First-principles data

With HSE, we obtain for magnesium cadmium zinc sulfide (Mg$_{2}$CdZnS$_{4}$) (space group P1, No. 1) a volume of 22.6 Å^3/atom.
With HSE06+D3(BJ), we obtain for C$_{14}$H$_{14}$N$_{4}$O$_{4}$ (space group P-1, No. 2) a volume of 9.5 Å^3/atom. Measurements on C14H14N4O4 (P-1) find a volume of 9.93 Å³/atom (298 K, diffraction).
With r²SCAN, we obtain for Ru$_{4}$CuAl$_{3}$ intermetallic (space group R-3m, No. 166) a volume of 13.1 Å^3/atom.
With PET-OMat-S (machine-learned potential), we obtain for Ta$_{5}$W$_{2}$ intermetallic (space group C2/m, No. 12) ((001) in-plane biaxial strain of -1%) a volume of 17.5 Å^3/atom.
Calculations on V$_{11}$Mo intermetallic (space group Immm, No. 71) (uniaxial [010] strain of +1.5%) with r²SCAN yield a volume of 13.5 Å^3/atom.
Calculations on Mg1 Na4 Se8 Si2 Zn1 (space group Amm2, No. 38) with MACE-MPA-0 (machine-learned potential) yield a volume of 27.7 Å^3/atom.
With r²SCAN, we obtain for scandium gallium nitride (Sc$_{5}$GaN$_{6}$) (space group C2/m, No. 12) ((001) in-plane biaxial strain of +2%) a volume of 11.5 Å^3/atom.
Calculations on Be$_{4}$FeSn intermetallic (space group F-43m, No. 216) with B1WC yield a volume of 9.7 Å^3/atom.
Calculations on manganese iron nitride (MnFe$_{3}$N$_{4}$) (space group Amm2, No. 38) with r²SCAN yield a volume of 9.4 Å^3/atom.
Calculations on Al1 Ga1 In1 Ir2 Pd1 Ta3 (space group Pm, No. 6) (uniaxial [001] strain of +0.75%) with GGA-PBEsol yield a volume of 16.0 Å^3/atom.
Calculations on Al4 Ba1 Ca1 Se4 Te4 (space group C222, No. 21) (uniaxial [010] strain of +1.5%) with GGA-PBEsol yield a volume of 29.8 Å^3/atom.
With SCAN, we obtain for potassium lanthanum tin oxide (KLaSn$_{2}$O$_{6}$) (space group P4/mmm, No. 123) (uniaxial [100] strain of +1.2%) a volume of 13.4 Å^3/atom.
With HSE, we obtain for lithium tantalum bismuth oxide (Li$_{6}$TaBiO$_{8}$) (space group Fmm2, No. 42) (uniaxial [010] strain of -1%) a volume of 9.7 Å^3/atom.
With GGA-PBEsol, we obtain for strontium manganese antimonide (SrMnSb$_{2}$) (space group P4/nmm, No. 129) ((001) in-plane biaxial strain of -0.75%) a volume of 26.2 Å^3/atom.
With TPSS, we obtain for strontium lanthanum aluminum oxide (SrLaAlO$_{4}$) (space group I4mm, No. 107) a volume of 12.8 Å^3/atom.
Calculations on Bi1 Cs1 S1 Se1 (space group R3m, No. 160) ((0001) in-plane biaxial strain of -0.8%) with GGA-PBEsol yield a volume of 31.0 Å^3/atom.
Calculations on δ-WN (space group P-6m2, No. 187) (uniaxial [0001] strain of +4.5%) with HSE yield a volume of 10.2 Å^3/atom. In the lab, unstrained WN (P-6m2) shows a volume of 10.23 Å³/atom (diffraction).
With SevenNet-l3i5 (machine-learned potential), we obtain for lithium silver oxide (Li$_{5}$AgO$_{4}$) (space group C2/m, No. 12) a volume of 10.7 Å^3/atom.
Calculations on MnPtPd$_{2}$ intermetallic (space group P4/mmm, No. 123) with PET-OMat-S (machine-learned potential) yield a volume of 15.0 Å^3/atom.
With optB88-vdW, we obtain for Hg2 Mg4 S1 Te5 (space group P3m1, No. 156) a volume of 26.3 Å^3/atom.
With PET-OMat-S (machine-learned potential), we obtain for iron zinc lead oxide (FeZnPb$_{2}$O$_{6}$) (space group R3, No. 146) a volume of 13.0 Å^3/atom.
With PET-OMat-S (machine-learned potential), we obtain for CsRbK4Br6 (space group C2/m) a volume of 40.7 Å^3/atom.
With MACE-MPA-0 (machine-learned potential), we obtain for hafnium tin oxide (HfSnO$_{4}$) (space group Pm, No. 6) a volume of 11.9 Å^3/atom.
With MACE-MPA-0 (machine-learned potential), we obtain for Ag2CuSbTe4 (space group I-42m) a volume of 32.2 Å^3/atom.